| Crystal | Space group | Case | Method | Remark | Result | experimental value |
|---|---|---|---|---|---|---|
| tetragonal ordered PbZr<sub>0.5</sub>Ti<sub>0.5</sub>O<sub>3</sub> | I4/m | - | DFT (PBEsol) | doubtful | electron effective mass m* 0.79 m_e | - |
| cubic Pd<sub>2</sub>HoCa | Fm-3m | +3% biaxial strain in the (001) plane, other dimensions held | DFT (PBE) | not the ground state | magnetization M 0.90 Bohr magnetons per atom | - |
| orthorhombic ordered Si<sub>0.5</sub>Ge<sub>0.375</sub>Sn<sub>0.125</sub> | Pmm2 | - | SevenNet-0 (machine-learned potential) | - | E<sub>f</sub> 0.02 eV atom⁻¹ | - |
| orthorhombic Mn<sub>3</sub>Ta<sub>3</sub>Sb<sub>2</sub> | Pmm2 | - | WC | doubtful: it includes the strain energy of another functional's geometry | E<sub>f</sub> 0.15 eV atom⁻¹ | - |
| hexagonal TiSc<sub>6</sub>Te<sub>2</sub> | P-62m | - | MACE-MPA-0 (machine-learned potential) | - | average volume per atom 23.3 Å³ per atom | - |
| monoclinic TaLuO<sub>4</sub> | P2/c | - | MACE-MPA-0+D3(BJ) (machine-learned potential) | - | average volume per atom 11.8 Å³ per atom | volume 11.92 Å³/atom (diffraction) |
| quartz-type AlAsO<sub>4</sub> | - | +3% biaxial strain in the (0001) plane | DFT (PBEsol) | - | electron effective mass m* 0.51 m_e | - |
| rhombohedral BiNbLi<sub>2</sub>O<sub>6</sub> | R-3 | - | revPBE | - | E<sub>f</sub> -1.69 eV atom⁻¹ | - |
| cubic Ge<sub>3</sub>As<sub>4</sub> | I-43d | +0.8% biaxial strain in the (001) plane | r2SCAN meta-GGA | - | lowest zone-center optical phonon frequency (negative if imaginary) 54.06 cm⁻¹ | - |
| Al3As2Sb | I-4m2 | +2% biaxial strain in the (001) plane | DFT (PBE) | doubtful | mean electronic dielectric constant ε<sub>∞</sub> 10.86; static refractive index n(0) averaged over directions 3.295 | - |
| fluorite-type Al<sub>2</sub>Pt | - | - | DFT (PBEsol) | - | N(E) within ~0.2 eV of E<sub>F</sub> 0.392 states/eV per atom; Fermi-surface average of v<sub>F</sub> 9.924 10⁵ m/s; Voigt–Reuss–Hill shear modulus 41.78 GPa; Hill-averaged Young's modulus 114.0 GPa; second-order elastic constant C<sub>11</sub> 186.8 GPa; second-order elastic constant C<sub>12</sub> 116.0 GPa | - |
| GeSi6C7 | R3m | - | SevenNet-0 (machine-learned potential) | - | Voigt–Reuss–Hill shear modulus 118.0 GPa; Hill-averaged Young's modulus 296.2 GPa; second-order elastic constant C<sub>11</sub> 376.0 GPa; second-order elastic constant C<sub>12</sub> 142.9 GPa; second-order elastic constant C<sub>13</sub> 91.52 GPa; second-order elastic constant C<sub>33</sub> 406.4 GPa | - |